First-principles data

Crystal  Symmetry  System  Theory  Result  measured
CrN5Ti4  #87  double counting: following, bands: r2scan, kelvin: 600  r2SCAN+DMFT at 600 K  resistivity's change with a tenth of the assumed scattering rate 66 %  -
Li2O6WZr  #146  -  r2SCAN  shear modulus 78 GPa; Young's modulus 192 GPa  -
AgAlMg2S4  #31  temperature: 300  Boltzmann equation in the hybrid HSE06  mean lattice thermal conductivity in HSE06 at 300 K 2.98 W/(m K); lattice thermal conductivity in its worst direction at 300 K by the Boltzmann equation in HSE06 2.67 W/(m K); ratio of the best direction's lattice thermal conductivity to the worst's at 300 K by the Boltzmann equation in HSE06 1.18; mean width of the phonons, as a share of their frequency, at 300 K by the Boltzmann equation in HSE06 2.37 %; share of the lattice thermal conductivity that is tunnelling between modes at 300 K by the Boltzmann equation in HSE06 6.87 %  -
B2CPt2Y  #139  -  G0W0@r2SCAN  lifetime of electrons at 2 eV by G0W0 6.9 fs; inelastic mean free path of electrons at 2 eV by G0W0 4.2 nm; inelastic mean free path of electrons at 5 eV by G0W0 1.2 nm; lifetime of holes at 2 eV by G0W0 12.0 fs; inelastic mean free path of holes at 2 eV by G0W0 5.9 nm  -
Al2Cu2SeTe3  #5  -  r2SCAN+rVV10 with independent particles and HSE06's gap, at long wavelengths  long-wave birefringence by independent particles 0.015; long-wave refractive index by independent particles 2.77  -
Ag7Pt5  #6  -  r2SCAN+D4, from the optical spectrum  plasma energy of the free electrons 5.19 eV  -
Mg2O9V4  #15  -  r2SCAN  shear modulus 96 GPa; Young's modulus 248 GPa  -
kesterite Cu2S4SnZn  -  temperature: 300, grain: 20, mass of: S, mass: 27.0  Boltzmann equation in r2SCAN, with S's mass set to 27  share of the lattice thermal conductivity that is tunnelling between modes at 300 K by the Boltzmann equation in r2SCAN, with one element's mass changed 1.31 %; share of the heat-carrying phonons' scattering that is by four-phonon collisions at 300 K by the Boltzmann equation in r2SCAN, with one element's mass changed 17.9 %; free path beyond which half of the heat is carried at 300 K by the Boltzmann equation in r2SCAN, with one element's mass changed 196.1 nm; lattice thermal conductivity along a at 300 K by the Boltzmann equation in r2SCAN, with one element's mass changed 9.45 W/(m K); lattice thermal conductivity along b at 300 K by the Boltzmann equation in r2SCAN, with one element's mass changed 9.45 W/(m K); lattice thermal conductivity along c at 300 K by the Boltzmann equation in r2SCAN, with one element's mass changed 9.56 W/(m K)  -
Ag2BeS4Sn  #121  -  DD-RSH-CAM with spin-orbit coupling  calculated excess of the least direct gap over the band gap by DD-RSH-CAM 0.00 eV  -
Li2SiTe4Zn  #82  -  r2SCAN+rVV10  density-of-states mass of the electrons 0.77 mₑ; density-of-states mass of the holes 0.60 mₑ; electrons' least distance to the next band, among the states near their edge 0.83 eV; electron mass in the lightest direction 0.62 mₑ; electron mass in the heaviest direction 0.87 mₑ; distance from the electrons' edge to the other spin's 0.00 eV  -
InNi5Sc12  #71  -  r2SCAN with the coupling to phonons  Sommerfeld coefficient γ in r2SCAN 64.65 mJ/(mol K²)  -
HILi2O  #62  -  G0W0@r2SCAN  calculated least direct gap by G0W0, before the exciton 7.15 eV  -
scheelite-type AsO4Y  -  -  r2SCAN  volume 11.7 Å³/atom  AsO4Y (I41/amd): volume 12.40 Å³/atom (diffraction)
Mg30MnCrO32  P4/mmm  -  Boltzmann equation in r2SCAN+U  mean width of the phonons, as a share of their frequency, at 300 K by the Boltzmann equation in r2SCAN+U 1.14 %  -
AgCaZn  #62  -  r2SCAN  net moment 0.00 μB/atom  -
scheelite-type BaMoO4  I41/a  -  r2SCAN  net moment 0.00 μB/atom  -